Compound	Space group	Functional	Calculated E_gap [eV]	lab value
rhombohedral dichromium trisulfide	-	PBEsol	0.26	band gap 0.98 eV (powder, UV-Vis absorption)
paraelectric SbSI	Pnma	r²SCAN+rVV10	1.87	band gap 1.9 eV (powder, room-temperature diffuse reflectance)